crystal	symmetry	system	theory	remark	result	measured
sphalerite-type CdTe	-	+2.4% [111] uniaxial strain	DFT-PBE	-	cell volume per atom 36.3 A^3/atom	unstrained CdTe (F-43m): volume 34.01 Å³/atom (diffraction)
BrClInK	P4mm	biaxial ε∥ = +2%, (100) plane	DFT-PBE	-	calculated minimum direct band gap 2.897 eV	-
TiTaW6	Pmmm	+1.6% biaxial strain in the (001) plane, other dimensions held	DFT-r2SCAN	-	average nearest-neighbor distance 2.776 Å; min. W–1NN distance 2.766 Å; maximum distance from W to its first-shell neighbors 2.809 Å	-
O4SiSn	F-43m	-	DFT-PBEsol	-	VRH shear modulus G 22.69 GPa; Hill Young's modulus EH 63.67 GPa; C11 124.3 GPa; C12 101.9 GPa; C44 36.28 GPa; ν_VRH 0.403	-
TiMo3	Pm-3n	-	AM05	-	DOS within ~0.2 eV of EF 0.923 states/eV per atom	-
BrCdPZn	Cm	-	DFT (LDA)	doubtful: it includes the strain energy of another functional's geometry	E_f -0.32 eV per atom	-
PbS2Zn	P4/mmm	-	PET-OMat-S (machine-learned potential)	-	cell volume per atom 22.5 A^3/atom	-
AlAsB3P3	P3m1	-	DFT-PBEsol	without LO-TO splitting	highest-frequency Γ mode without LO–TO splitting 741 cm-1	-
Cu3Se2	P-421m	[001], [110] shear strain component = +4.5%	DFT (LDA)	-	DOS within ~0.2 eV of EF 0.777 states/eV per atom	-
AsMoSi	P4/nmm	-	AM05	-	incompressibility 176 GPa	-
Al2LuO6Y	P4/mmm	-	HSE06@PBE	-	calculated band gap 4.76 eV	-
ZrSn3S8	R-3m	-	PET-OMat-S (machine-learned potential)	-	lowest zone-centre optic mode frequency (negative when imaginary) 20.75 cm-1	-
Ge2HfO8Si	P3	biaxial ε∥ = -1.2%, (0001) plane	DFT-PBE	doubtful	directionally averaged hole effective mass (harmonic mean) 2.774 m0	-
BaTe2	I4/mcm	biaxial ε∥ = -1%, (001) plane	DFT-r2SCAN	without LO-TO splitting	highest-frequency Γ mode without LO–TO splitting 181 cm-1	-
CdK4P2	R-3m	-	DFT-PBEsol	-	cell volume per atom 35.2 A^3/atom	-
DyMnZn4	Pmma	-	DFT-PBE	-	cell volume per atom 17.6 A^3/atom	-
Ba3HfTi2O9	P4/mmm	at 3 GPa	DFT-PBE	-	calculated band gap 1.81 eV	-
C5Hf2Ta3	R-3m	[1-100] axis strained by +1%, remaining dimensions unchanged	revTPSS	-	DOS within ~0.2 eV of EF 0.252 states/eV per atom	-
GaSb	Pa-3	-	DFT-r2SCAN	doubtful: it includes the strain energy of another functional's geometry	structural energy difference relative to the P4/nmm form -372.8 meV per atom	-
As4In2N3Sb3	P3m1	-	r2SCAN+rVV10	-	cell volume per atom 20.8 A^3/atom	-
MoSSe3W	P3m1	-	HSE06+D3(BJ)-ATM	-	calculated minimum direct band gap 1.468 eV	-
MgO4Zn3	P3m1	biaxial ε∥ = +1.2%, (11-20) plane	PBE0@PBE	-	calculated band gap 3.66 eV	MgO4Zn3 (alloy, P63mc): band gap 3.83 eV (film, optical absorption)
CdHgSeTe	Pmm2	biaxial ε∥ = -3%, (001) plane	PBEsol+SOC	-	cell volume per atom 30.8 A^3/atom	-
Mo3S8W	Pmm2	-	PBE+D3(BJ)	-	directionally averaged hole effective mass (harmonic mean) 0.701 m0	-